Computed values

According to r2SCAN+U, Cu₃Mo₂O₈(OH)₂ in P2₁/c, No. 14 has an electrons per atom (filled shells, H 1s) of 0.3 and a band centre from the valence band top (filled shells, H 1s) of -6.37 eV. According to DFT-r2SCAN, Ca₅Al₂Bi in I4/mcm, No. 140 has a shear modulus of 19.8 GPa, a Young's modulus of 49.0 GPa, a Poisson ratio of 0.24, a density of 3.07 g/cm³, a hydrostatic bulk modulus of 30.7 GPa and a universal anisotropy index of 0.91. At the DFT-r2SCAN level, Ti₈ZnSb₂ in C2/m, No. 12 shows a quadrupole coupling size (Sb) of 80.2 MHz and a highest NQR line (Sb) of 23.7 MHz. According to r2SCAN+rVV10, LaAuTeS in Pbcm, No. 57 has a mean Bader charge (La) of 1.85 e, a mean Bader charge (Au) of -0.32 e, a mean Bader charge (Te) of -0.38 e and a mean Bader charge (S) of -1.15 e. According to DFT-r2SCAN, Y₂Ir₄GaSi₃ in P4̄m2, No. 115 has a states at the Fermi level per eV per atom of its element (Y 4d) of 0.74, a states at the Fermi level per eV per atom of its element (Ir 5d) of 0.43, a states at the Fermi level per eV per atom of its element (Ga 4s) of 0.032, a states at the Fermi level per eV per atom of its element (Ga 4p) of 0.47 and a states at the Fermi level per eV per atom of its element (Si 3p) of 0.37. According to DFT-r2SCAN, EuAl3CmO7 in Cmm2 has a field gradient Vzz (Eu) of -16.2 ×10²¹ V/m², a field gradient's asymmetry (Eu) of 0.23, a quadrupole coupling size (Eu) of 353 MHz and a highest NQR line (Eu) of 105 MHz. At the DFT-r2SCAN level, Cu6AlO8Cl in R-3m shows a quadrupole coupling size (Cl) of 1.19 MHz and a highest NQR line (Cl) of 0.597 MHz. According to DFT-r2SCAN, Y5Ru2Bi in I4/mcm has a states at Fermi level with spin-orbit coupling of 0.88 per eV per atom. At the DFT-r2SCAN level, CaCo₂Zn₉ in I4₁/amd, No. 141 shows a mean Bader basin volume (Ca) of 14.1 Å³, a mean Bader basin volume (Co) of 14.2 Å³ and a mean Bader basin volume (Zn) of 15.2 Å³. At the r2SCAN+U level, Ag2MnF6 in P-3 shows a density of 5.44 g/cm³. According to DFT-r2SCAN, CaNiAs₂ in Cmcm, No. 63 has an interband ε2 (0.5 eV) of 75, an interband ε2 (0.75 eV) of 38, an interband ε2 (1 eV) of 24, an interband ε2 (1.25 eV) of 16, an interband ε2 (1.5 eV) of 13 and an interband ε2 (2 eV) of 11. According to DFT-r2SCAN, TaPd₂Au₂ in C2/m, No. 12 has an absorption of a small sphere in water (400 to 700 nm) of 9.8 μm²/μm³ and an absorption of a small sphere in water (700 to 1350 nm) of 3.1 μm²/μm³. According to r2SCAN+U+rVV10, K₂MoBr₅Cl in C2, No. 5 has a Neel temperature of 13 K, a mean field temperature of 17 K, a Curie Weiss temperature of -20 K, a magnon bandwidth of 4.8 meV, a fastest magnon speed of 3.9 km/s and a slowest magnon speed of 2.3 km/s. At the DFT-r2SCAN level, SrRuVO₆ in P3, No. 143 shows a field gradient Vzz (Sr) of -4.31 ×10²¹ V/m², a field gradient's asymmetry (Sr) of 0.02, a quadrupole coupling size (Sr) of 31.8 MHz, a highest NQR line (Sr) of 5.30 MHz, a field gradient Vzz (Ru) of 1.60 ×10²¹ V/m² and a field gradient's asymmetry (Ru) of 0.09. At the DFT-r2SCAN level, Sc₆Ni₅Pd in Cmmm, No. 65 shows a calculated band gap of 0.00 eV. At the DFT-HSE06 level, K₃EuSb₂O₆ in P3̄m1, No. 164 shows a calculated least direct gap of 3.01 eV. According to DFT-r2SCAN, Ta₅Fe₄P₄ in I4/m, No. 87 has a plasma frequency of 1.76 eV, a rms Fermi velocity of 1.75 ×10⁵ m/s, a resistivity times mean free path of 31.8 ×10⁻¹⁶ Ω m², a lowest plasma frequency of 1.70 eV, a highest plasma frequency of 1.88 eV and a resistivity times mean free path along best axis of 30.2 ×10⁻¹⁶ Ω m². At the DFT-r2SCAN level, Sc₂Mg₂CuAu₂Zn in P4̄m2, No. 115 shows an electrons per atom (filled shells, Zn 3d) of 10 and a band centre from the Fermi level (filled shells, Zn 3d) of -7.52 eV. At the DFT-r2SCAN level, RuAl₁₄ in P4₂/mnm, No. 136 shows a resistivity times mean free path along worst axis of 15.9 ×10⁻¹⁶ Ω m². At the DFT-r2SCAN level, YZnF6 in Fm-3m shows a mean Bader charge (Y) of 2.42 e, a mean Bader charge (Zn) of 1.78 e and a mean Bader charge (F) of -0.70 e. At the DFT-r2SCAN level, V₄Al₄₁ in F4̄3m, No. 216 shows a plasma frequency of 2.21 eV, a rms Fermi velocity of 2.73 ×10⁵ m/s and a resistivity times mean free path of 32.1 ×10⁻¹⁶ Ω m². At the DFT-r2SCAN level, Ni7Ge in P-6m2 shows an interband ε2 (3 eV) of 11 and an interband ε2 (5 eV) of 6.8. According to DFT-r2SCAN, FePt14Ga in Amm2 has a largest spin moment within a sphere of 3.51 μB. At the DFT-r2SCAN level, Ti4CO in I41md shows a states at the Fermi level of 0.35 per eV per atom. At the DFT-r2SCAN level, Ba₂Cu₅Zn₅ in Pmmm, No. 47 shows a colour CIELAB (L*) of 84, a colour CIELAB (a*) of 5, a colour CIELAB (b*) of 5 and a colour CIELAB (C*) of 7. At the r2SCAN+rVV10 level, C3H16N2O8P2 in C2/c shows a volume of 7.8 Å³ per atom. Measurements on it find a volume of 8.12 Å³/atom (diffraction). At the DFT-r2SCAN level, ZrPt4In in Cmcm shows a unscreened plasma energy of free electrons of 3.46 eV, a least unscreened plasma energy over polarisations of 2.65 eV, a lowest plasmon of 12.50 eV, a sunlight absorbed by an opaque piece of 45 %, a daylight through a 10 nm film of 18 % and a width of hyperbolic range of 0.00 eV. According to DFT-r2SCAN, Hf₂MoB₂ in Immm, No. 71 has a volume of 13.4 Å³ per atom. According to DFT-r2SCAN, NdNiSb₂ in P4/nmm, No. 129 has a formation energy of -0.81 eV per atom. According to r2SCAN+rVV10, Rb₂NaLiS₂ in Ibam, No. 72 has a hole mass (along c) of 1.5 m_e, a hole mass (along a) of 1.6 m_e and a hole mass (along b) of 7.4 m_e. According to r2SCAN+rVV10, C4H6N2O7SSr in P-1 has a bulk modulus of 30 GPa. At the DFT-r2SCAN level, Zr₂VAl in P4/mmm, No. 123 shows a states at the Fermi level of 0.60 per eV per atom.